DFT results

| Crystal | Symmetry | System | Functional | Remark | Result | experiment |
|---|---|---|---|---|---|---|
| AlGaSSe2 | Imm2 | - | SG4 | - | mean atomic volume 26.9 Å^3/atom | - |
| C2H2N2S | Pnma | at 8 GPa | PBE0 | - | calculated smallest valence-to-conduction band gap at the same k-point 3.597 eV | - |
| SnLaCuAsP | Cm | - | PET-OMAD-S (machine-learned potential) | - | softest optical mode frequency at q = 0 (negative if unstable) -42.60 cm⁻¹ | - |
| Mn4Bi3 | C2/m | - | PET-OMat-S (machine-learned potential) | - | mean atomic volume 21.5 Å^3/atom | - |
| Tl4SSe | C2/m | (010) in-plane biaxial strain of -2.4% | LDA | - | mean density of states in a window of roughly ±0.2 eV centred on E_F 0.102 states/eV per atom | - |
| ZrGe4SiN8 | I-4 | - | HSE06 | - | calculated smallest valence-to-conduction band gap at the same k-point 3.274 eV | - |
| BaYMn4P4 | P4/mmm | - | LDA | - | calculated band gap 0.00 eV | - |
| Co5AgCu | I4mm | - | HSE06 | - | calculated band gap 0.00 eV | - |
| CsZnCoH6 | P312 | - | PBEsol | - | G_Hill 16.10 GPa; modulus of elasticity (Hill average) 42.49 GPa; c11 81.16 GPa; c12 33.38 GPa; c13 15.35 GPa | - |
| Mn2IrRu2PtAl2 | P-4m2 | at the lattice parameters of Mn2IrCo2PtAl2 | HSE06 | - | mean density of states in a window of roughly ±0.2 eV centred on E_F 0.503 states/eV per atom; spin polarisation near the Fermi level 68.69 %; max. atomic spin moment m_s 3.986 μB | - |
| Sn3S3Se2Te | P3m1 | (0001) in-plane biaxial strain of -1.6% | r²SCAN+D3(BJ) | - | strain energy 5.844 meV atom⁻¹; average in-plane normal stress (+ tensile, − compressive) -2.251 GPa | - |
| Mo2VSnSe8 | P3m1 | - | r²SCAN+rVV10 | - | magnetic moment 0.10 Bohr magnetons per atom | - |
| NiPtCuAl3 | Pmm2 | external pressure of 5 GPa | HSE06 | - | calculated band gap 0.00 eV | - |
| MnCoBi3 | Cmmm | +5.4% [001]/[010] shear strain | r2SCAN | - | mean density of states in a window of roughly ±0.2 eV centred on E_F 0.488 states/eV per atom; spin polarisation near the Fermi level -6.85 %; max. atomic spin moment m_s 3.978 μB | - |
| LaCoGe3 | I4mm | (001) in-plane biaxial strain of +2% | r2SCAN | - | calculated band gap 0.00 eV | unstrained LaCoGe3 (I4mm): band gap = 0 eV (a metal, no gap) |
| wolframite-type nickel molybdate | - | spiral magnetic structure, 120° turn angle | LDA | - | magnetic moment 0.00 Bohr magnetons per atom | - |
| KVS2O8 | C2/m | - | PBEsol | - | magnetic moment 0.17 Bohr magnetons per atom | - |
| C8H12O4 | P-1 | - | rVV10 | - | mean atomic volume 7.9 Å^3/atom | volume = 8.54 Å³/atom (298 K, diffraction) |
| Zr2PtSiGe | I4/m | - | HSE06 | - | mean density of states in a window of roughly ±0.4 eV centred on E_F 0.336 states/eV per atom | - |
| Pb3ZrTi2O9 | P4/mmm | - | LDA | doubtful: it includes the strain energy of another functional's geometry | heat of formation -2.58 eV atom⁻¹ | - |
| ScNiCr2O6 | R3 | - | MACE-MPA-0 (machine-learned potential) | not the ground state; without LO-TO splitting | top zone-centre optical mode 563 cm⁻¹ | - |
| Mn6Fe3Co2Ni | Cm | (001) in-plane biaxial strain of +0.5% | PBEsol | - | calculated band gap 0.00 eV | - |
| LaYSbBi | R3m | -2% uniaxial deformation along [11-20] | r2SCAN | - | mean atomic volume 33.1 Å^3/atom | - |
| SiPd2 | I4/mmm | +1.12% [100]/[001] shear strain | PET-OMat-S (machine-learned potential) | - | strain energy 0.313 meV atom⁻¹; shear stress component 0.610 GPa | - |
| C16H11N3 | P-1 | external pressure of 2 GPa | mTASK | - | calculated band gap 2.24 eV | - |
| B2 PdCu | Pm-3m | - | HSE06 | - | mean density of states in a window of roughly ±0.2 eV centred on E_F 0.208 states/eV per atom; ⟨v_F⟩ 9.888 10⁵ m/s | - |
| triclinic magnesium pyrovanadate | - | -1% uniaxial deformation along [010] | r2SCAN | - | calculated smallest valence-to-conduction band gap at the same k-point 3.108 eV | - |
| AgSbTe2 | Cmmm | - | LDA | doubtful: it includes the strain energy of another functional's geometry | energy per atom referenced to the Amm2 structure 12.26 meV atom⁻¹ | - |
| TaV7 | I4/mmm | - | PET-MAD-S 1.6 (machine-learned potential) | without LO-TO splitting | top zone-centre optical mode 241 cm⁻¹ | - |
| Au5Al2 | I4/mmm | external pressure of 2.5 GPa | HSE06 | doubtful: it relaxed to a cell whose proportions differ from the given one's by over 8% | calculated band gap 0.00 eV | Au5Al2 (orthorhombic) at ambient pressure: band gap = 0 eV (metallic, no gap) |
| Ti2Se3 | R-3m | +1% uniaxial deformation along [11-20] | r²SCAN+rVV10+SOC | - | mean density of states in a window of roughly ±0.2 eV centred on E_F 0.774 states/eV per atom | - |
| C7H11NO5 | P-1 | - | RS-DDH | - | calculated band gap 5.53 eV | - |